Sb2(SO4)3 (P21/c): theory against experiment

Formation energy
- calculated, r2SCAN: -1.384 eV/atom
- measured: -2402.5 kJ/mol, or -1.4647 eV/atom (formation enthalpy, 298 K)
- measured: -575 kcal/mol, or -1.47 eV/atom (formation enthalpy, 298 K)
- measured: -574.2 kcal/mol, or -1.465 eV/atom (formation enthalpy, 298 K)
- measured: -2402 kJ/mol, or -1.464 eV/atom (formation enthalpy, 298 K)

Volume
- calculated, r2SCAN: 13.38 Å³/atom
- measured: 12.96 Å³/atom (diffraction)